Simulation summary

We ran revTPSS on CoCd2TeO6 (Fm-3m) and found that its net moment is 0.32 μB/atom.
We ran PET-OMAD-S (machine-learned potential) on Ba2SnTiO6 (P4/mmm) (+1.6% biaxial strain in the (001) plane) and found that its volume is 13.6 Å³/atom.
When GeSi3O8 (No. 71) (under biaxial strain of +3% in the (010) plane, other dimensions fixed) is calculated with optB88-vdW, the mean electron mass is 0.36 m_e.
When L12 LaSn3 (Pm-3m) is calculated with PBEsol, the bulk modulus is 54 GPa. As measured, it has a bulk modulus of 51.5 GPa (295 K, from elastic constants of the neutron phonon dispersion).
We ran B3LYP+D3(BJ) on zinc-blende CdTe (F-43m) and found that its calculated smallest direct gap is 1.888 eV. In experiments on it, the band gap is 1.49 eV (zincblende, 298 K, direct).
When copper scandium oxide (CuScO2) (No. 194) (cell parameters taken from CuGaO2) is calculated with PBE (remark: without LO-TO splitting), the top optical phonon is 790 cm-1.
When RbGaCuN2 (P-4m2) is calculated with LDA, the volume is 16.5 Å³/atom.
When TiVC2 (No. 123) is calculated with r²SCAN, the density of states within about 0.2 eV of the Fermi level is 0.401 states/eV per atom and the mean Fermi velocity is 4.656 10⁵ m/s.
We ran PBE+D3(BJ) on BiSb3Te6 (No. 160) (under biaxial strain of +1% in the (0001) plane, other dimensions fixed) and found that its energy relative to the unstrained cell is 1.887 meV/atom and its mean in-plane stress, positive in tension is 0.940 GPa.
When a sheet of TiSSe is calculated with PW91, the density of states within about 0.2 eV of the Fermi level is 0.260 states/eV per atom.
We ran PBE on AuCuSn8 (C222) (+1% uniaxial strain along [010]) (remark: doubtful: the k-mesh, or the interpolation on it, may be too coarse) and found that its energy relative to the unstrained cell is 0.373 meV/atom and its uniaxial stress, positive in tension is 0.255 GPa.
When Ba2PSbS6 (No. 225) is calculated with PET-OMAD-S (machine-learned potential), the bulk modulus is 67 GPa.
We ran PBEsol on InGa2Al3P6 (No. 6) and found that its static permittivity is 11.8.
When NaGe5 (No. 113) (-2% [110] uniaxial strain) is calculated with PBEsol, the calculated band gap is 0.00 eV.
We ran CHGNet 0.3.0 (machine-learned potential) on a sheet of Mo2ReS5Se (strained +0.8% along both in-plane axes) and found that its energy relative to the unstrained cell is 1.606 meV/atom and its mean in-plane stress, positive in tension is 1.012 N/m.
We ran PBEsol on GaAl3O6 (No. 146) (strained +5.4% in shear between [11-20] and [0001]) and found that its hole mass (harmonic mean over directions) is 1.832 m_e, its energy relative to the unstrained cell is 9.780 meV/atom and its shear stress is 6.546 GPa.